Task: estimate the PBE+D4 result for ε-InSe (P-6m2) (+3% biaxial strain in the (0001) plane).
Answer: computed bandgap 0.0 eV
As measured, unstrained InSe (P-6m2) has a band gap of 1.31 eV (4 K, near-band-edge photoluminescence peak).

Q: What does r2SCAN give for InGaAl2P4 (P-4m2)?
A: The volume is 22 Å³/atom.

Task: estimate the PBEsol result for intermetallic TiNbRu₄ (F-43m) (remark: doubtful).
Answer: density of electronic states g(E) within roughly 0.2 eV on either side of the Fermi level 1.181 states/eV per atom

Task: estimate the PBEsol result for HfZrO₄ (hafnium zirconium oxide) (P2₁2₁2).
Answer: computed minimum vertical band gap 4.423 eV

Task: estimate the GFN1-xTB (tight binding) result for rock-salt InN (Fm-3m) (+1.5% biaxial strain in the (001) plane).
Answer: lowest Γ-point phonon frequency excluding acoustic modes (imaginary reported as negative) 225.3 cm^-1

Task: estimate the PBEsol result for Cs₂CuNbSe₄ (cesium copper niobium selenide) (Fddd) (uniaxial [001] strain of +1.5%).
Answer: a-axis lattice constant 5.725 angstrom, lattice parameter b 14.38 angstrom, c-axis length 25.55 angstrom, density 4.663 g cm⁻³, average distance from each atom to its closest neighbor 2.720 angstrom and shortest bond length from Se to its first coordination sphere 2.410 angstrom
When Cs2CuNbSe4 (Fddd) is measured, a = 5.804, b = 14.486, c = 25.418 Å (293 K, X-ray diffraction, on the paper's own axes).

Q: What does PBE+D3(BJ) give for 1T-TiSe₂?
A: The lowest Γ-point phonon frequency excluding acoustic modes (imaginary reported as negative) is 140.4 cm^-1.

Q: What does PBE give for a 2D slab of WSSe (remark: doubtful)?
A: The conduction band minimum below the vacuum level is 4.1 eV.

Task: estimate the LDA result for Y₃BiO₄Se₂ (Amm2) ((010)-plane biaxial strain: +0.5%).
Answer: strain-induced change in total energy 0.505 meV per atom and half-trace of the in-plane stress tensor (compression negative) 0.942 GPa

Q: What does PBEsol give for intermetallic GdCuSn (P6₃mc) (uniaxial [1-100] strain of -1%)?
A: The net magnetization is 2.4 Bohr magnetons per atom.

Task: estimate the r2SCAN result for YInSc8Ga2N12 (C2/m).
Answer: volume 12 Å³/atom

Q: What does PBE give for CsCl-type CoSi?
A: The density of electronic states g(E) within roughly 0.2 eV on either side of the Fermi level is 0.841 states/eV per atom, the degree of spin polarisation around EF is -56.94 %, the highest spin magnetic moment among all atomic sites is 0.572 Bohr magnetons and the energy relative to the P213 phase is 203.2 meV per atom.